PbMoO4 in I41/amd / HSE / theoretical direct gap Eg,dir 4.168 eV / isotropic shear modulus μ (Hill approximation) 17.93 GPa / VRH Young's modulus 49.26 GPa / elastic stiffness constant C11 105.4 GPa / elastic stiffness constant C12 27.46 GPa / elastic stiffness constant C13 48.53 GPa; vs lab value: PbMoO4 (I41/a): Young's modulus = 66 GPa; PbMoO4 (wulfenite, I41/a): shear modulus = 25 GPa (single crystal, 298 K, isotropic average)
Ag2ZnO4 in Fd-3m, cubic, lattice fixed to that of Cu2ZnO4 / revTPSS (remark: doubtful: a missing or small moment may come from starting with too little spin, or none) / electronic density of states near the Fermi level (within about 0.4 eV) 0.956 states/eV per atom
Mo4ReS9Te in Cm, monoclinic, -2.4% (001) biaxial strain / mBEEF / magnetic moment 0.0 μ_B/atom
P4SeO7 in P-1, triclinic, at 6 gigapascals / TASK / effective mass of electrons 0.77 m0
B3P2As in Pmm2, orthorhombic / GFN1-xTB (tight binding) / B0 159 GPa
Ni4CoAl5 in P4/mmm / r²SCAN / mass per unit volume 6.114 g/cm^3 / nearest-neighbor distance averaged over all atoms 2.470 Å / lattice parameter a 2.845 Å / c 14.38 Å / average Ni-site bond length (first coordination sphere) 2.579 Å
PbH3F in Pnma, orthorhombic / rMS-RPBEl / theoretical Eg 4.9 eV
FeMn in Pm-3m, cubic / PBEsol+SOC (remark: doubtful: the result may owe much to the strain of another method's geometry) / magnetic moment 1.6 μ_B/atom
Ti4AlC2O in P-6m2, on the lattice of Ti4GaC2O / HISS / theoretical Eg 0.0 eV
Lu3Co2Zn in P4/mmm, tetragonal, lattice fixed to that of Y3Co2Zn / r²SCAN / isotropic aggregate VS 2.061 km/s / θD^el 246.7 K
alpha-SnSe in Pnma, orthorhombic, +6.75% shear, axes [100] and [001] / r2SCAN+rVV10 / effective mass of electrons 0.22 m0
U3O8 in Cmmm, orthorhombic, +0.75% (010) biaxial strain / CHGNet 0.3.0 (machine-learned potential) / mean atomic volume 16 A^3/atom; vs lab value: unstrained U3O8 (C222): volume = 15.08 Å³/atom (diffraction)
Ca2RuRhO6 in C2/m / r2SCAN+rVV10 (remark: doubtful: it includes the strain energy of another functional's geometry) / enthalpy of formation -2.1 eV/atom
KSc2NbO6 in R3, rhombohedral / HSE / lowest photon energy hν with α ≥ 10 μm⁻¹ 5.470 eV / spectral reflectance at 589 nm 10.94 % / refractive index n (λ = 589 nm) 1.988 / extinction coefficient at 589 nm 0.000 / refractive index n (λ = 193 nm) 2.545 / extinction coefficient at 193 nm 0.542
LaFeNb2O7Br in P4/mmm / PET-OMat-S (machine-learned potential) / isotropic shear modulus μ (Hill approximation) 50.11 GPa / VRH Young's modulus 133.2 GPa / elastic stiffness constant C11 228.5 GPa / elastic stiffness constant C12 39.57 GPa / elastic stiffness constant C13 98.36 GPa / elastic stiffness constant C33 262.4 GPa
PtSn4S10 in P-3m1, trigonal / rev-vdW-DF2 / mass per unit volume 4.984 g/cm^3 / nearest-neighbor distance averaged over all atoms 2.555 Å / lattice parameter a 3.663 Å / c 28.40 Å / average nearest-neighbor distance at the 6-coordinate Pt site 2.421 Å
Sr5Cd in P4/mmm / GGA-PBEsol / enthalpy of formation -0.1 eV/atom
BaSrMg2In6 in C222, orthorhombic / AM05 / electronic density of states near the Fermi level (within about 0.2 eV) 0.299 states/eV per atom
Ag5Sn2 in P4/mmm, tetragonal / r²SCAN (remark: doubtful: it relaxed to a cell whose proportions differ from the given one's by over 8%; without LO-TO splitting) / highest optical phonon frequency at Γ 159 1/cm
Rb2LiCdF6 in Fm-3m, cubic, (001) in-plane biaxial strain of +1%, no out-of-plane cell relaxation / PET-MAD-S 1.6 (machine-learned potential) / strain energy Es 0.824 meV atom⁻¹ / mean in-plane stress (negative in compression) 0.881 GPa
Ga4AlBN6 in R3 / GGA-PBEsol / harmonic average of the effective mass of holes over crystal directions 0.667 m0 / isotropic shear modulus μ (Hill approximation) 125.6 GPa / VRH Young's modulus 313.9 GPa / elastic stiffness constant C11 391.6 GPa / elastic stiffness constant C12 138.4 GPa
Cd2Hg2ZnSe5 in I-4m2, tetragonal, +1% [001] uniaxial strain / Stillinger-Weber (force field) / mean atomic volume 27 A^3/atom
Ga2Al2PAs3 in P3m1, trigonal, under uniaxial strain of +2% in the [0001] direction, other dimensions fixed / r²SCAN / harmonic average of the effective mass of holes over crystal directions 0.221 m0 / strain energy Es 4.548 meV atom⁻¹ / uniaxial tensile stress (negative in compression) 3.228 GPa
Ni2CoAgIn2 in Amm2, orthorhombic, lattice fixed to that of Ni2AuAgIn2 / r²SCAN / nearest-neighbor distance averaged over all atoms 2.580 Å / average nearest-neighbor distance at the 10-coordinate Co site 2.836 Å